Simulation summary

compound & space group & case & method & remark & result & lab value \\
\hline
tritin tetroxide & P4$_{2}$/mbc, No. 135 & - & r2SCAN meta-GGA & - & net moment 0.0 μB/atom & - \\
La$_{2}$BiO$_{2}$ (101) & Cmme, No. 67 & - & r2SCAN meta-GGA & - & surface energy 0.7 J/m2 & - \\
Ga4GeAs3 & P-43m & (110) surface & r2SCAN meta-GGA & - & adsorption energy of whole H2O in r2SCAN -0.86 eV & - \\
Cs$_{2}$Ir$_{3}$Sb$_{3}$ & P6$_{3}$/mcm, No. 193 & face: (0 0 1) & r2SCAN+rVV10 & with most of the surface rearranged & share of the equilibrium shape on {0001} 25 % & - \\
CsLa$_{7}$Al$_{4}$Ge$_{4}$As$_{2}$Te$_{2}$ & R-3m, No. 166 & - & r2SCAN+rVV10 & - & surface energy of the lowest termination of the easiest face 0.50 J/m² & - \\
SrCaO$_{2}$ & P4/mmm, No. 123 & - & a hybrid's calculation of manganese's light (HSE06 ΔSCF on r2SCAN+U's structure, scaled to measurement) & - & energy of Mn²⁺'s emission 2.18 eV & - \\
CdSnO2(OH)2 & Cm & (100) surface & r2SCAN meta-GGA & may be polar & surface energy 0.6 J/m2 & - \\
Ni$_{2}$MoO$_{6}$ & Pbcn, No. 60 & - & r2SCAN+U & - & shear modulus 97 GPa; Young's modulus 250 GPa & - \\
Nd$_{3}$Si$_{6}$N$_{11}$ & P4bm, No. 100 & - & HSEsol & 4f levels left out & theoretical least direct gap 4.15 eV & - \\
Cu$_{24}$Al$_{7}$Te & Pm-3m, No. 221 & - & r2SCAN meta-GGA & - & net moment 0.0 μB/atom & - \\
TiTa$_{3}$Si$_{2}$ & F222, No. 22 & - & r2SCAN meta-GGA & - & mean energy of a set of vacancies 2.79 eV & - \\
Na$_{2}$Ta$_{3}$B$_{8}$ & R-3m, No. 166 & - & r2SCAN meta-GGA & - & bulk modulus 122 GPa & - \\
MgZn$_{3}$S$_{4}$ & P-43m, No. 215 & substitutional phosphorus impurity at the sulfur site & the study of a defect (r2SCAN+rVV10, against HSE06's band edges) & - & defect's formation energy in mid-gap, under the growth that favours it 1.02 eV & - \\
thallium magnesium fluoride & R-3m, No. 166 & - & r2SCAN meta-GGA & - & volume 14 Å³/atom & - \\
InGa14Sb3As12 & I-4 & - & r2SCAN+rVV10 & - & net moment 0.0 μB/atom & - \\
Li$_{4}$Sc$_{3}$Zr$_{7}$Ir$_{8}$Cu$_{3}$Sn$_{6}$Sb$_{4}$ (10-2) & P2, No. 3 & - & r2SCAN meta-GGA & may be polar & surface energy 1.6 J/m2 & - \\
GaAl$_{4}$As$_{3}$P$_{2}$ & Cmc2$_{1}$, No. 36 & - & HSE06 hybrid DFT & - & energy of formation -0.6 eV/atom & - \\
Co2RuAl2Te & P4/nmm & - & r2SCAN meta-GGA & - & density 6.66 g/cm³; cohesive energy 4.51 eV/atom; states at Fermi level 0.548 per eV per atom & - \\
Zn3(OH)2S2 & Fdd2 & - & HSE06 hybrid DFT & - & theoretical band gap 2.8 eV & - \\
Y$_{2}$NiHfO$_{6}$ & P2$_{1}$/c, No. 14 & - & r2SCAN+U & - & net moment 0.0 μB/atom & - \\
Nb7Cu3Pb4 & Immm & - & r2SCAN+U & - & volume 21 Å³/atom & - \\
HgIn$_{4}$Ge$_{4}$Si$_{5}$As$_{6}$ & Pmn2$_{1}$, No. 31 & - & HSE06 hybrid DFT & - & theoretical band gap 0.0 eV & - \\
CoBe$_{2}$ & Cmmm, No. 65 & compare: elements & DFT-LDA & - & volume in LDA 7.98 Å³ per atom; formation energy in LDA -0.310 eV per atom; largest moment on an atom in LDA 0.00 μB & - \\
BiMg2VO6 & Pnma & (212) surface & r2SCAN meta-GGA & - & surface energy 0.8 J/m2 & - \\
thorium titanate & C2/c, No. 15 & - & r2SCAN meta-GGA & - & energy of formation -3.6 eV/atom & ThTi2O6 (C2/m): formation enthalpy -3097 kJ/mol (298 K, oxide melt drop solution calorimetry) \\
Li3Ga3SiTe4Se4 & P2 & (101) surface & r2SCAN+rVV10 & - & surface energy 0.6 J/m2 & - \\
Ge$_{7}$N$_{8}$ & Cm, No. 8 & - & r2SCAN+rVV10 & - & net moment 0.0 μB/atom & - \\
dichromium phosphide & P2$_{1}$/m, No. 11 & - & r2SCAN meta-GGA & - & net moment 0.0 μB/atom & - \\
NaCaLa$_{3}$Pt$_{5}$As$_{5}$ & Cc, No. 9 & - & r2SCAN meta-GGA & - & density 9.11 g/cm³; energy above competing phases 25 meV/atom; cohesive energy 5.06 eV/atom; states at Fermi level 0.28 per eV per atom & - \\
K$_{15}$Al$_{17}$Se$_{32}$ & P1, No. 1 & - & r2SCAN meta-GGA & - & theoretical band gap 2.8 eV & - \\
Gd$_{3}$AlS$_{6}$ & Cmc2$_{1}$, No. 36 & - & r2SCAN meta-GGA & the magnetic order is undecided & largest atomic moment 6.97 μB; magnetisation 0.00 T; lead of parallel spins over the best other order -1 meV per magnetic atom & - \\
HgMo$_{2}$Se$_{4}$ & P-3m1, No. 164 & - & r2SCAN meta-GGA & - & bulk modulus 34 GPa & - \\